Q: What does DFT (PBE) give for AlScCu$_2$O$_4$ in P-3m1?
A: The D$_{calc}$ is 4.668 g/cm^3, the ⟨d$_{NN}$⟩ is 1.905 Å, the lattice parameter a is 3.065 Å, the lattice parameter c is 11.50 Å and the avg. NN distance at the Sc site (6 neighbors) is 2.084 Å.

Task: estimate the DFT (PBE) result for NiHfGe in P4/nmm.
Answer: D$_{calc}$ 10.93 g/cm^3, ⟨d$_{NN}$⟩ 2.565 Å, lattice parameter a 3.835 Å, lattice parameter c 6.401 Å and avg. NN distance at the Hf site (13 neighbors) 3.018 Å

Q: What does DFT (PBEsol) give for GeSb2S4 in I-4m2?
A: The D$_{calc}$ is 4.720 g/cm^3, the ⟨d$_{NN}$⟩ is 2.675 Å, the lattice parameter a is 5.407 Å, the lattice parameter c is 10.69 Å and the mean first-shell distance at the S site is 2.696 Å.

Task: estimate the DFT (PBEsol) result for SrGa2 in P6/mmm.
Answer: D$_{calc}$ 4.964 g/cm^3, ⟨d$_{NN}$⟩ 2.806 Å, lattice parameter a 4.324 Å, lattice parameter c 4.690 Å and avg. NN distance at the Sr site (12 neighbors) 3.425 Å
When it is measured, a = 4.344, c = 4.732 Å (AlB2 type).

Q: What does DFT (PBE) give for Nb2WCN2 in Imm2?
A: The D$_{calc}$ is 10.46 g/cm^3, the ⟨d$_{NN}$⟩ is 2.208 Å, the lattice parameter a is 5.738 Å, the b-axis lattice constant is 8.865 Å and the lattice parameter c is 5.113 Å.

Task: estimate the DFT (PBEsol) result for MoZr$_4$N$_5$ in R-3m.
Answer: D$_{calc}$ 7.742 g/cm^3, ⟨d$_{NN}$⟩ 2.239 Å, lattice parameter a 3.197 Å, lattice parameter c 38.59 Å and avg. NN distance at the Zr site (6 neighbors) 2.264 Å

Q: What does DFT (PBE) give for titanium orthosilicate (TiSiO$_4$) in C222$_1$?
A: The D$_{calc}$ is 1.990 g/cm^3, the ⟨d$_{NN}$⟩ is 1.689 Å, the lattice parameter a is 10.92 Å, the b-axis lattice constant is 10.97 Å, the lattice parameter c is 7.798 Å and the avg. NN distance at the Ti site (4 neighbors) is 1.814 Å.

Q: What does DFT (PBE) give for InSc$_3$N$_4$ in Cmmm?
A: The D$_{calc}$ is 5.324 g/cm^3 and the ⟨d$_{NN}$⟩ is 2.256 Å.

Task: estimate the DFT (PBEsol) result for zirconium(IV) selenide (ZrSe$_2$) in P2$_1$/c.
Answer: D$_{calc}$ 6.078 g/cm^3, ⟨d$_{NN}$⟩ 2.648 Å, lattice parameter a 6.291 Å, b-axis lattice constant 6.666 Å, lattice parameter c 6.562 Å and lattice angle β of the conventional cell 98.30 degrees
As measured, ZrSe2 (hexagonal, P-3m1) has a density of 5.48 g/cm³.

Q: What does DFT (PBE) give for rhombohedral perovskite lanthanum gallium oxide (initial symmetry R3c)?
A: The D$_{calc}$ is 7.024 g/cm^3, the ⟨d$_{NN}$⟩ is 2.084 Å, the lattice parameter a is 5.590 Å, the lattice parameter c is 13.45 Å and the shortest interatomic distance involving Ga is 2.002 Å.
Experimentally, LaGaO3 (R-3c) has a = 5.579, c = 13.54 Å (high-temperature, LaAlO3 type, high-temperature phase, hexagonal axes). Experimentally, LaGaO3 (perovskite, Pnma) has a density of 7.208 g/cm³ (from unit-cell volume).

Task: estimate the DFT (PBEsol) result for Cr$_3$MgSr$_4$O$_{10}$ in I-4m2.
Answer: D$_{calc}$ 5.069 g/cm^3, ⟨d$_{NN}$⟩ 2.070 Å, lattice parameter a 3.761 Å, lattice parameter c 32.00 Å and mean first-shell distance at the Cr site 1.901 Å

Task: estimate the DFT (PBEsol) result for SnZrBa$_2$O$_6$ in P4/mmm (33% unlike-species pairs, P4/mmm ordering).
Answer: D$_{calc}$ 6.726 g/cm^3 and ⟨d$_{NN}$⟩ 2.238 Å

Task: estimate the rev-vdW-DF2 result for WMoS4 in P-6m2.
Answer: D$_{calc}$ 6.292 g/cm^3, ⟨d$_{NN}$⟩ 2.413 Å, lattice parameter a 3.170 Å, lattice parameter c 12.38 Å and avg. NN distance at the S site (3 neighbors) 2.413 Å

Q: What does r2SCAN meta-GGA give for vacancy-ordered double perovskite cesium hexabromoplatinate(IV)?
A: The D$_{calc}$ is 4.959 g/cm^3, the ⟨d$_{NN}$⟩ is 2.790 Å, the lattice parameter a is 10.80 Å and the mean first-shell distance at the Br site is 2.495 Å.
Experimentally, it has a = 10.63 Å (K2PtCl6 type, cubic, X-ray powder diffraction).

Q: What does DFT (PBE) give for Zn$_2$Sc$_2$CP$_2$ in P-6m2?
A: The D$_{calc}$ is 4.091 g/cm^3, the ⟨d$_{NN}$⟩ is 2.258 Å, the lattice parameter a is 3.803 Å, the lattice parameter c is 9.550 Å and the mean first-shell distance at the Zn site is 1.976 Å.

Q: What does DFT (PBEsol) give for Ba2SrZr3O9 in Cmmm?
A: The D$_{calc}$ is 5.992 g/cm^3, the ⟨d$_{NN}$⟩ is 2.245 Å, the lattice parameter a is 5.888 Å, the b-axis lattice constant is 17.64 Å, the lattice parameter c is 4.161 Å and the avg. NN distance at the Zr site (6 neighbors) is 2.081 Å.

Task: estimate the DFT (PBEsol) result for SnGe$_2$Te$_3$ in P1 (50% unlike-species pairs, P1 ordering).
Answer: D$_{calc}$ 6.495 g/cm^3, ⟨d$_{NN}$⟩ 2.884 Å, lattice parameter a 7.377 Å, b-axis lattice constant 7.397 Å and lattice parameter c 7.398 Å

Task: estimate the DFT (PBEsol) result for GaInNSb in Pmn2$_1$.
Answer: D$_{calc}$ 6.916 g/cm^3, ⟨d$_{NN}$⟩ 2.240 Å, lattice parameter a 3.230 Å, b-axis lattice constant 8.994 Å, lattice parameter c 5.295 Å and avg. NN distance at the N site (4 neighbors) 2.044 Å

Q: What does DFT (PBE) give for niobium(III) nitride (NbN) in Fm-3m?
A: The D$_{calc}$ is 8.232 g/cm^3, the ⟨d$_{NN}$⟩ is 2.209 Å, the lattice parameter a is 4.418 Å and the avg. NN distance at the Nb site (6 neighbors) is 2.209 Å.
In the lab, it shows a density of 8360 kg/m³ (cubic) and a = 4.41 Å (NaCl type (B1)).

Task: estimate the DFT (PBEsol) result for ZrSi$_3$Ge$_4$ in Pmm2.
Answer: D$_{calc}$ 4.204 g/cm^3, ⟨d$_{NN}$⟩ 2.434 Å, lattice parameter a 3.914 Å, b-axis lattice constant 8.060 Å, lattice parameter c 5.835 Å and avg. NN distance at the Zr site (4 neighbors) 2.640 Å

Q: What does DFT (PBEsol) give for Mo$_2$HfN$_3$ in P-3m1?
A: The D$_{calc}$ is 11.03 g/cm^3, the ⟨d$_{NN}$⟩ is 2.183 Å, the lattice parameter a is 2.890 Å and the lattice parameter c is 17.16 Å.

Q: What does DFT (PBEsol) give for SnSiO$_4$ in P2$_1$?
A: The D$_{calc}$ is 3.970 g/cm^3, the ⟨d$_{NN}$⟩ is 1.742 Å, the lattice parameter a is 5.332 Å, the b-axis lattice constant is 4.237 Å, the lattice parameter c is 7.804 Å and the lattice angle β of the conventional cell is 90.00 degrees.

Q: What does DFT (PBEsol) give for AlFe$_3$H in Pm-3m (uniaxial strain ∥ [110]: -1.6%)?
A: The D$_{calc}$ is 6.794 g/cm^3, the ⟨d$_{NN}$⟩ is 1.955 Å, the minimum distance from Al to its nearest neighbors is 2.529 Å, the longest Al bond length in the first coordination shell is 2.575 Å and the average transverse strain is 0.569 %.

Task: estimate the r2SCAN meta-GGA result for ZrGeO4 in R-3m.
Answer: D$_{calc}$ 2.460 g/cm^3, ⟨d$_{NN}$⟩ 1.787 Å, lattice parameter a 6.034 Å, lattice parameter c 29.27 Å and avg. NN distance at the Zr site (4 neighbors) 1.950 Å

Q: What does DFT (PBE) give for AlZr$_4$C$_3$ in P6$_3$/mmc?
A: The D$_{calc}$ is 5.795 g/cm^3, the ⟨d$_{NN}$⟩ is 2.387 Å, the lattice parameter a is 3.344 Å, the lattice parameter c is 25.32 Å and the mean first-shell distance at the Zr site is 2.339 Å.

Task: estimate the DFT (PBE) result for V$_2$MoNbSe$_8$ in Pmmm.
Answer: D$_{calc}$ 5.838 g/cm^3, ⟨d$_{NN}$⟩ 2.484 Å, lattice parameter a 3.408 Å, b-axis lattice constant 8.745 Å, lattice parameter c 8.803 Å and avg. NN distance at the Se site (3 neighbors) 2.518 Å

Task: estimate the r2SCAN meta-GGA result for SnAl$_2$CaO$_6$ in R32.
Answer: D$_{calc}$ 5.135 g/cm^3, ⟨d$_{NN}$⟩ 1.936 Å, lattice parameter a 5.202 Å, lattice parameter c 12.78 Å and avg. NN distance at the Ca site (3 neighbors) 2.231 Å

Task: estimate the DFT (PBEsol) result for In3PAsSb in P3m1.
Answer: D$_{calc}$ 5.397 g/cm^3, ⟨d$_{NN}$⟩ 2.623 Å, lattice parameter a 4.356 Å, lattice parameter c 10.71 Å and avg. NN distance at the In site (4 neighbors) 2.674 Å

Task: estimate the PBE+D3(BJ) result for PtZrSe$_4$ in P-3m1.
Answer: D$_{calc}$ 7.492 g/cm^3, ⟨d$_{NN}$⟩ 2.602 Å, lattice parameter a 3.729 Å, lattice parameter c 11.08 Å and avg. NN distance at the Zr site (6 neighbors) 2.689 Å

Q: What does DFT (PBE) give for Sc$_3$BN$_4$ in I4/mmm?
A: The D$_{calc}$ is 3.934 g/cm^3, the ⟨d$_{NN}$⟩ is 1.887 Å, the lattice parameter a is 4.598 Å, the lattice parameter c is 8.055 Å and the avg. NN distance at the B site (6 neighbors) is 2.059 Å.

Q: What does r2SCAN meta-GGA give for vacancy-ordered double perovskite rubidium hexachlorostannate(IV) in Fm-3m?
A: The D$_{calc}$ is 3.177 g/cm^3, the ⟨d$_{NN}$⟩ is 2.702 Å, the lattice parameter a is 10.16 Å and the mean first-shell distance at the Cl site is 2.447 Å.
As measured, it has a = 10.137 Å (diffraction).

Q: What does DFT (PBEsol) give for Ga$_4$SbAs$_3$ in P3m1?
A: The D$_{calc}$ is 5.377 g/cm^3, the ⟨d$_{NN}$⟩ is 2.478 Å, the lattice parameter a is 4.073 Å, the lattice parameter c is 13.44 Å and the avg. NN distance at the Sb site (4 neighbors) is 2.586 Å.